Simulation summary

When a two-dimensional crystal of orthorhombic GeSe (2L) is calculated with rev-vdW-DF2, the cleavage energy E_cl is 0.48 J/m^2. When Ta3VO10 (Amm2) is calculated with DFT-HSE06, the theoretical widest gap in the density of states around E_F is 3.429 eV and the theoretical energy of the lowest unoccupied state relative to the highest occupied state is 3.429 eV. We ran DFT-PBEsol on Zn substituting for Al (site 3 of 5) in WMoAl10 (P312) (1 in 30) (remark: doubtful: it includes the strain energy of another functional's geometry) and found that its ΔE_sub is 0.41 eV. We ran DFT-PBE on a neutral missing zirconium atom in Hf3Zr2N5 (R-3m) (30-atom simulation cell) and found that its mean outward NN displacement Δr around the defect is 0.059 Å and its maximum host-atom displacement Δr_max is 0.079 Å. We ran WC on Ag2Al3 (P-3m1) and found that its theoretical bandgap is 0.00 eV. When the SnGeSeTe(1 1 0) surface (P4mm) (11.8 Å thick) is calculated with DFT-PBEsol, the surface formation energy is 0.22 J/m^2. When a (001)-oriented film of LiTiO2 (~8 Å thick) is calculated with optB88-vdW, the workfunction is 2.66 eV. We ran PBE+D3 on Bi4S4BrCl3 (Pm) (remark: doubtful: it includes the strain energy of another functional's geometry) and found that its formation energy referenced to the Pnma phases of BiSBr and BiSCl is 1.819 meV per atom. When a two-dimensional crystal of 3R-MoSe2 (2L) is calculated with DFT-PBE (remark: doubtful), the electron affinity χ is 3.86 eV. When MnBi2Te4 (R-3m) is measured, the volume is 31.69 Å³/atom (diffraction). We ran PBE+D3(BJ) on MnBi2Te4 (R-3m) and found that its cell volume per atom is 30.5 Å³/atom. We ran PBE+D3(BJ) on a neutral S vacancy (site 2 of 4) in TaWMo2S8 (P-6m2) (36-atom cell) and found that its N(E) within ~0.4 eV of E_F is 0.226 states/eV per atom. When the Cd3SeTe2(1 0 0) surface (I-4m2) (4.5 Å thick) is calculated with SevenNet-0 (machine-learned potential), the surface formation energy is 0.14 J/m^2. We ran rev-vdW-DF2 on neutral hydrogen in an interstitial position in rhombohedral graphite (C) (R-3m) (-0.75% biaxial strain in the (0001) plane, 32-atom supercell) and found that its maximum host-atom displacement Δr_max is 0.295 Å. We ran DFT-PBEsol on a germanium-on-arsenic substitution in SrMn2As2 (P-3m1) (1 of 12 replaced) (remark: not the ground state) and found that its ΔE_sub is 0.98 eV. When a palladium-on-nickel substitution in NiFe (R-3m) (1 of 16 replaced) is calculated with DFT-r2SCAN, the N(E) within ~0.4 eV of E_F is 0.826 states/eV per atom, the near-E_F spin polarization is -68.26 %, the net spin magnetic moment per cell is 55.34 μB and the largest atomic spin magnetic moment is 2.873 μB. When the (0 0 1) surface of anhydrite (CaSO4) (Cmcm) (10.5 Å thick) is calculated with DFT (LDA), the electron affinity χ is 1.89 eV.